Computed values

Pb2Bi2Fe2ZrTiO12 in C2 / DFT (r2SCAN) (remark: not the ground state) / net spin moment: 0.50 μB/atom
Mg₃CdMnZnO₆ in Cm / DFT-PBEsol / mean atomic volume: 12.7 Å³ per atom
rubidium germanium chloride in P2₁/m / DFT (LDA) (remark: doubtful: it includes the strain energy of another functional's geometry) / formation energy from the elements: -1.47 eV per atom
Ge₅C₃ in P4̄3m / DFT (LDA) / bulk modulus K: 142 GPa
HfZrVTe₆ in Cm, 2D form, number of layers: 2 / PBE+D3(BJ) / workfunction: 4.87 eV
ordered In₀.₅Ga₀.₅S in P6₃mc / r2SCAN+D3(BJ) / formation energy from the elements: -0.76 eV per atom
Heusler Ni₂MnSn / DFT-PBEsol / mean atomic volume: 13.2 Å³ per atom [experimental value: volume 13.91 Å³/atom (diffraction)]
o-zirconium ruthenium phosphide(010) surface, d_slab = 5.8 Å / DFT-PBEsol / calculated energy band gap: 0.00 eV [experimental value: bulk ZrRuP (Pnma): band gap 0 eV (a metal, no gap)]